We ran LDA on Sc3ZnAl3Ge2 (P-62m) (remark: doubtful: it includes the strain energy of another functional's geometry) and found that its formation energy from the elements is -0.6 eV per atom.
We ran AK13 on neutral Cu_i in BaNb2O6 (barium niobium oxide) (#12) (27-atom supercell) and found that its total spin magnetic moment of the cell is 1 μ_B and its largest on-site spin moment is 0.561 μ_B.
When a (11-20) slab of V4AgGaC2 (vanadium silver gallium carbide) (#187) (7.2 Å thick) is calculated with HSE12, the electronic DOS in a window of about ±0.2 eV centered on the Fermi energy is 0.295 states/eV per atom.
We ran HSE06 on Sr2CaRuO6 (strontium calcium ruthenium oxide) (#225) (remark: not the ground state) and found that its atomic volume is 14 Å³/atom.
We ran PBEsol on Ag2ZrCl6 (silver zirconium chloride) (#148) and found that its static ε_r is 11.
We ran LDA on ScIBr (#11) and found that its electronic DOS in a window of about ±0.2 eV centered on the Fermi energy is 0.684 states/eV per atom.
When neutral V_F (6-fold site) in CsK2PdF5 (cesium potassium palladium fluoride) (#127) (36-atom supercell) is calculated with HSE06 (remark: doubtful: a label or description may not fit the structure that was computed), the mean outward displacement of first-shell atoms from the defect site is -0.122 angstrom.
When a (0 0 1) slab of Fe2P (iron phosphide) (#62) (12.9 Å thick) is calculated with PBEsol, the electronic DOS in a window of about ±0.2 eV centered on the Fermi energy is 0.923 states/eV per atom, the electron spin polarization in an energy window around E_F is -21.89 % and the largest on-site spin moment is 2.240 μ_B.
When a two-dimensional (2D) nanosheet of BaPbI (barium lead iodide) (#166) (2-layer slab) is calculated with vdW-DF-cx (remark: doubtful), the vacuum work function is 4.7 eV.
When the Ag2SeO4 (0 0 1) surface (#70) (12.5 Å thick) is calculated with BLYP+D3(BJ), the valence band maximum below the vacuum level is 6.0 eV.
When Ta_Zr in Zr2WTiTe8 (zirconium tungsten titanium telluride) (#2) (on 1 of 6 sublattice sites) is calculated with OFR2, the electronic DOS in a window of about ±0.4 eV centered on the Fermi energy is 0.508 states/eV per atom.
We ran HSE06 on the intermetallic Ru2CoNi3 (11-20) surface (#156) (3.9 Å thick) (remark: doubtful: it includes the strain energy of another functional's geometry) and found that its E_surf is 2.2 J m⁻².
We ran MACE-MPA-0 (machine-learned potential) on the scheelite-type SrCrO4 (0 0 1) surface (12.3 Å thick) and found that its E_surf is 0.4 J m⁻².
When Ti3GaC (titanium gallium carbide) (#166) is calculated with HSEsol, the electronic DOS in a window of about ±0.4 eV centered on the Fermi energy is 0.435 states/eV per atom.
We ran optB88-vdW on the ordered Zr0.75Ti0.25N (1 0 0) surface (#139) (9.0 Å thick) and found that its vacuum work function is 2.3 eV.
We ran PBEsol on Ca3C3Cl2 (#63) and found that its theoretical ε(lowest unoccupied) − ε(highest occupied) is 1.197 eV.
When Pd_Au (10-fold site) in intermetallic Au2Cu2Sn (#107) (on 1 of 10 sublattice sites) is calculated with PBEsol, the electronic DOS in a window of about ±0.4 eV centered on the Fermi energy is 0.321 states/eV per atom.
When Hf5Si3 (hafnium silicide) (#162) is calculated with MGGAC, the electronic DOS in a window of about ±0.4 eV centered on the Fermi energy is 0.443 states/eV per atom.
When Se substituting for C in Ag2CO3 (P21/m) (1 in 6) is calculated with r2SCAN, the theoretical widest band gap in the vicinity of the Fermi level is 1.003 eV and the theoretical ε(lowest unoccupied) − ε(highest occupied) is 1.003 eV. When Ag2CO3 (P21/m) is measured, the optical gap is 2.36 eV (from a Tauc plot for an indirect gap, at an unstated temperature, by diffuse reflectance, on a powder).
We ran non-SCC DFTB (tight binding) on the SiC (0 1 0) surface (#8) (4.4 Å thick) and found that its E_surf is 1.0 J m⁻². Experimentally, SiC (hexagonal, P63mc) has a mean surface energy of 3 J/m².
When a two-dimensional (2D) nanosheet of HfTe2 (hafnium telluride) (#166) (2-layer slab) is calculated with LDA (remark: doubtful), the vacuum work function is 5.0 eV.
We ran r2SCAN on neutral Sc_Zn in intermetallic ScPtZn (#63) (36-atom supercell) and found that its electronic DOS in a window of about ±0.4 eV centered on the Fermi energy is 0.472 states/eV per atom.
When Hf substituting for Y in Y3ScO6 (R-3) (1 in 12) is calculated with rMS-RPBEl, the total spin magnetic moment of the cell is 1 μ_B and the largest on-site spin moment is 0.203 μ_B.
When intermetallic SrAgIn2 (#63) is calculated with LDA, the electronic DOS in a window of about ±0.4 eV centered on the Fermi energy is 0.398 states/eV per atom.
We ran HSE03 on neutral V_S (site 4 of 5) in Ti2Mo2S5Te3 (#156) (36-atom supercell) and found that its electronic DOS in a window of about ±0.4 eV centered on the Fermi energy is 0.321 states/eV per atom.
We ran r2SCAN on intermetallic CsKCdSn (#38) and found that its a-axis length is 6.735 angstrom, its cell parameter along the b axis is 11.58 angstrom and its cell length c is 8.797 angstrom.
When the (010) surface of MgY2Te4 (C2/m) (4.3 Å film) is calculated with HSE06, the conduction band minimum below the vacuum level is 3.5 eV.
When a neutral B interstitial in Ti3Te (Pm-3n) (32-atom cell, Ti-rich) is calculated with HSE06 (remark: doubtful: it includes the strain energy of another functional's geometry), the defect formation enthalpy ΔH_f is 1.4 eV.
When a neutral Rh vacancy in Sr3Rh2Cu (R-3c) (24-atom cell) is calculated with HSE06, the electronic DOS in a window of about ±0.4 eV centered on the Fermi energy is 0.372 states/eV per atom.
When the (10-10) surface of Ni2AgIn (P-3m1) (10.2 Å film) is calculated with r2SCAN, the vacuum work function is 4.1 eV.
We ran optB88-vdW on a (0 0 1) slab of PdBiTe (palladium bismuth telluride) (#198) (10.0 Å thick) (remark: doubtful: it includes the strain energy of another functional's geometry) and found that its E_surf is 0.6 J m⁻².
We ran r2SCAN on Ga_Si in ZrNi2Si2 (zirconium nickel silicide) (#139) (dopant: Ga, 5.56%) and found that its electronic DOS in a window of about ±0.4 eV centered on the Fermi energy is 0.584 states/eV per atom.